Measurements on KTaO3 (Pm-3m) find a band gap of 3.6 eV (n-type). Calculations on KTaO3 (Pm-3m) (-0.75% biaxial strain in the (001) plane) with rev-vdW-DF2 yield a calculated band-gap energy of 2.1 eV.

In the lab, Mg1 O2 Zn1 (alloy, P63mc) shows a band gap of 4.5 eV (film). Calculations on Mg1 O2 Zn1 (P3m1) with HSE06@PBE yield a calculated band-gap energy of 3.6 eV.